HSE06 hybrid DFT predicts that VLi2KSe4 [#121] has a conduction-band effective mass of 1.21 mₑ. GGA-PBEsol predicts that CdMg3STe3 [#160] has an ε_s of 8.7. PET-OMat-S (machine-learned potential) predicts that PbGe4 [#160] has a ΔH_f of 0.16 eV/atom. PET-OMat-S (machine-learned potential) gives HfZrV2Ge2 [P4mm] an ω_max(Γ) of the simulation cell of 294.7 cm-1 and a formation energy referenced to the P4/nmm phases of HfVGe and ZrVGe of 0.673 meV atom⁻¹. HSE06 hybrid DFT predicts that Pt4SiGe3 [#25] has a ΔH_f of 0.35 eV/atom. PBEsol on HSE06 bands + SOC gives InGeSbS [P3m1] a direction-averaged μ_e at 300 K of 1631 cm2/V·s, a μ_e in the basal plane at 300 K of 1349 cm2/V·s, an electron mobility μ_e in the c direction at 300 K of 2193 cm2/V·s, a Tr(μ_h)/3 at T = 300 K of 358.9 cm2/V·s, a 300 K ab-plane hole mobility μ_h of 178.6 cm2/V·s and a hole drift mobility μ_p (∥ c, T = 300 K) of 719.4 cm2/V·s. CHGNet 0.3.0 (machine-learned potential) gives SnGe4 [#160] (at 1.5 GPa) (remark: doubtful: it relaxed to a cell whose proportions differ from the given one's by over 8%; without LO-TO splitting) an ω_max(Γ) of 198 cm-1. r2SCAN meta-GGA gives ZnZrSc2 [#123] a volume per atom of 21.2 Å³/atom. r2SCAN meta-GGA predicts that ScCsS2 [#194] (at 1.5 GPa) has an ε_s of 13.1. r2SCAN meta-GGA predicts that InTl3K2Br6 [#5] (remark: without LO-TO splitting) has an ω_max(Γ) of 126 cm-1. HISS gives In5P3Sb2 [R3m] a calculated lowest direct band-gap energy E_dir of 0.308 eV and a directionally averaged hole effective mass (harmonic mean) of 0.126 mₑ. HSEsol gives Mg5HgCdS7 [#160] a calculated band gap E_g of 2.19 eV. In experiments on GaCo (Pm-3m), the formation enthalpy is -71 kJ/mol (B2). GGA-PBEsol predicts that B2 GaCo has a ΔH_f of -0.31 eV/atom. DFT-LDA gives Zr2Ti3MoC6 [P4/mmm] a DOS near E_F (about ±0.4 eV) of 0.339 states/eV per atom. When Bi2OS2 (P4/nmm) is measured, the optical gap is 0.99 eV (from a Tauc plot that assumes a direct transition, at an unstated temperature, by diffuse reflectance, on a powder). HSE06 hybrid DFT predicts that Bi2OS2 [Ibam] has a calculated band gap E_g of 2.09 eV. GGA-PBEsol gives SnTiAl4O10 [#38] a conduction-band effective mass of 4.30 mₑ.